* tetragonal Rb4SrZr8W52Bi8 (space group #123): DFT-PBEsol volume 22.2 A^3/atom
* orthorhombic Nb2SnB3 (space group #65): DFT-r2SCAN volume 12.9 A^3/atom
* rhombohedral TlLuO2 (space group #166): r2SCAN+rVV10 volume 15.9 A^3/atom
* monoclinic CsSi3BP4 (space group #12): vdW-DF-cx volume 22.6 A^3/atom
* rhombohedral CsHf2Zr2N5 (space group #166): DFT-r2SCAN volume 14.0 A^3/atom
* Ag15Al7Cm[BO3(OH)](BO4)7 (space group P1): DFT-r2SCAN volume 10.9 A^3/atom
* hexagonal KXe34F (space group #187): rev-vdW-DF2 volume 56.2 A^3/atom
* cubic perovskite strontium germanate: r2SCAN+rVV10 volume 10.9 A^3/atom [expt.: SrGeO3 (C2/c): volume 15.91 Å³/atom (293 K, diffraction)]
* hexagonal Zr36Ga18N19 (space group #187): DFT-r2SCAN volume 16.0 A^3/atom
* MgPtAl2O6 (space group P-1): DFT-r2SCAN volume 9.6 A^3/atom
* triclinic Bi3HfGe5BO18 (space group #1): r2SCANh volume 13.7 A^3/atom
* Zr2As (space group P4/nmm): r2SCAN+rVV10 volume 21.4 A^3/atom